Simulation summary

Within WC, Ba$_{2}$CN$_{2}$Br$_{2}$ (C2/m) is found to have a mean atomic volume of 26.0 Å3/atom.
Within DFT-r2SCAN, ordered Ga$_{0.25}$Al$_{0.75}$N (Amm2) (uniaxial strain ε = +1% along [100]) is found to have a mean atomic volume of 10.7 Å3/atom.
Within DFT-r2SCAN, BaGa$_{3}$Al (I4mm) is found to have a 300 K lattice-scattering resistivity in the basal plane of 18.92 uOhm cm, a phonon-limited resistivity along the c axis at 300 K of 41.98 uOhm cm, an electron-phonon coupling strength λ of 0.431 and a conduction-electron mean free path at 300 K of 9.104 nm.
Within HISS+SOC, Au$_{2}$Bi$_{2}$O$_{2}$SSe (P4mm) (with the lattice vectors of Ag$_{2}$Bi$_{2}$O$_{2}$SSe) is found to have a calculated band gap E$_{g}$ of 0.68 eV.
wurtzite AlSb (P6$_{3}$mc) ((0001)-plane biaxial strain: +0.75%) was studied in DFT-r2SCAN, where its strain energy per atom equals 1.335 meV atom⁻¹ and its direction-averaged in-plane stress σ$_{ip}$ (positive for tension) equals 0.946 GPa.
Cu3Au-type PtNi$_{3}$ ((110)-plane biaxial strain: -2%) was studied in DFT-PBEsol, where its net magnetic moment μ equals 0.58 Bohr magnetons per atom. Experiment gives unstrained PtNi3 (Cu3Au type (L1_2), ordered, Pm-3m) a saturation moment per atom of 0.38 μB (annealed, ordered; extrapolated to 0 K).
Within DFT-r2SCAN, In2O3 (Pmma) is found to have a mean atomic volume of 13.2 Å3/atom. In experiments on In2O3 (R-3c), the volume is 12.61 Å³/atom (diffraction).
SrGa$_{2}$O$_{4}$ (Fd$\bar{3}$m) was studied in r2SCAN+D4, where its one-third of the trace of the high-frequency dielectric tensor equals 3.791, its long-wavelength index of refraction (isotropic average) equals 1.947 and its signed birefringence (n$_{ε}$ − n$_{ω}$) equals 0.000.
Within DFT-r2SCAN, BaO6SnW (P312) (on the lattice of SrSnWO6) is found to have a mean distance to the closest neighbouring atom of 2.008 angstrom and a mean distance d$_{avg}$ of the 6 nearest atoms from the Ba site of 2.622 angstrom.
InAlPBi (P-4m2) was studied in DFT-r2SCAN, where its mean atomic volume equals 28.5 Å3/atom.
Within r2SCAN+D3(BJ), Pb$_{2}$Ca$_{2}$IBr$_{7}$ (Cm) is found to have a formation energy per atom of -1.82 eV/atom.
Within DFT-PBEsol, WRu$_{3}$Ge$_{4}$ (R3) is found to have a density of electronic states g(E) within roughly 0.2 eV on either side of the Fermi level of 0.696 states/eV per atom, a shear modulus (VRH average) of 82.84 GPa, a Young's modulus (Voigt–Reuss–Hill average) of 218.6 GPa, a C11 of 331.4 GPa, a C12 of 141.6 GPa and a C13 of 125.1 GPa.